At the PBE0@PBE level, CuPt-ordered AsGa2P shows a calculated band gap of 2.5 eV. When AsGa2P (alloy, F-43m) is measured, the band gap is 2.0 eV (300 K).
At the PBE level, a sheet of Bi2Se3 (under +1% of biaxial strain in its plane) shows a calculated largest E_g near the Fermi energy of 0.798 eV and a calculated occupied-unoccupied gap of 0.798 eV.
According to HSEsol, trigonal AlAs2In2P(11-20) (#156) (d_slab = 8.4 Å) has a calculated minimum direct energy gap of 1.857 eV.
At the PBE0 level, černýite (CCdTS) shows a calculated occupied-unoccupied gap of 1.715 eV.
At the PBEsol level, Cu substituting for Ru (site 1 of 3) in Ru3Ir5 (Amm2) (8.33% Cu) shows a DOS near E_F (about ±0.4 eV) of 0.970 states/eV per atom.
At the r²SCAN level, L12 Au3Pt(111) (d_slab = 9.3 Å) shows a workfunction of 5.4 eV.
At the PBE level, a neutral Sn vacancy (site 1 of 3) in GeSiCSn (P3m1) (36-atom cell) shows a DOS near E_F (about ±0.4 eV) of 0.239 states/eV per atom.
At the PBE+D3(BJ) level, a sheet of BiNbS2Se2 (Pm) (1 layer) shows an E_vac − E_VBM of 5.5 eV.
According to PBE, Al2CTe (R3m) has a bulk modulus B_0 of 60 GPa.
According to PBEsol, AuCuAl2 (P21/m) (remark: without LO-TO splitting) has a highest-frequency Γ mode without LO–TO splitting of 358 cm^-1.
According to HSE06@PBE, tetragonal Al2GaP3(100) (#119) (d_slab = 7.7 Å) has an electron affinity of 4.0 eV.
At the PBEsol level, Bi substituting for Pb in PbSiGe2 (R3m) (1 in 7) shows an a-axis length of 4.171 Å, a ⟨d_NN⟩ (dopant site, 4-fold coordination) of 2.725 Å and a per-atom volume change ΔV/V_0 of 0.776 %.
According to GLLB-SC, a 2D sheet of 2H-molybdenum ditelluride (#194) (3 layers thick) (remark: doubtful) has a reciprocal of the direction-averaged inverse hole effective mass of 0.672 m_0.
According to r²SCAN, P on the S site (PS) in O3-type sodium chromium disulfide (substituted fraction x = 1/14) has a substitutional energy of 2.5 eV.
At the BLYP level, orthorhombic O8TaTi2V (#71) shows a DOS near E_F (about ±0.4 eV) of 0.321 states/eV per atom, a spin polarization near the Fermi level of 86.61 %, a maximum local spin moment of 1.649 μ_B and an alloy formation enthalpy from the Cmmm parent compounds TaTiO4 and VTiO4 of -65.77 meV per atom.
According to LDA, As on the Si site (AsSi) (site 1 of 2) in trigonal Ge2Si (#156) (+4.5% (0001) biaxial strain ({111} of the parent cubic lattice), 1 out of 8 replaced) (remark: doubtful: it includes the strain energy of another functional's geometry) has a substitutional energy of 0.0 eV.
At the PBEsol level, GaBAs2 (R3m) shows a calculated minimum direct energy gap of 0.274 eV.
According to EAM (force field), CoPt3Ni2 (P4/mmm) (remark: without LO-TO splitting) has a highest-frequency Γ mode without LO–TO splitting of 245 cm^-1.
At the PBEsol level, a neutral Li monovacancy (VLi) in inverse perovskite strontium lithium hydride (40 atoms per supercell) shows a calculated largest E_g near the Fermi energy of 1.559 eV and a calculated occupied-unoccupied gap of 0.000 eV.
According to r²SCAN, neutral antisite Co on the Ge sublattice (CoGe) in cubic Co7Ge6Ti4 (#229) (34-atom simulation cell, with respect to the elemental phases) (remark: doubtful: it includes the strain energy of another functional's geometry) has an E_form of 1.6 eV.
At the MACE-MPA-0 (machine-learned potential) level, monoclinic C5W6 (#12) shows a bulk modulus B_0 of 185 GPa.
At the PBE level, orthorhombic NbSi4Ti (#22) shows an a-axis length of 4.822 Å, a unit cell dimension b of 8.340 Å, a lattice parameter c of 8.624 Å, a theoretical density of 4.847 g/cm^3, a mean nearest-neighbour distance of 2.550 Å and a mean Nb–neighbor distance (10 nearest neighbors) of 2.707 Å.
According to PBEsol, Sn on the Sb site (SnSb) (site 1 of 3) in a sheet of BiSb3Se2Te4 (substituted fraction x = 1/6) has an a-axis length of 4.172 Å, a unit cell dimension b of 7.244 Å, a geometric thickness (center to center of the outermost atoms) of 7.063 Å, a ⟨d_NN⟩ (dopant site, 6-fold coordination) of 2.958 Å and a change in the in-plane area per atom of 0.083 %.
At the optB88-vdW level, tetragonal As2Pd2Sr(100) (#139) (d_slab = 8.7 Å) shows a DOS near E_F (about ±0.2 eV) of 0.431 states/eV per atom.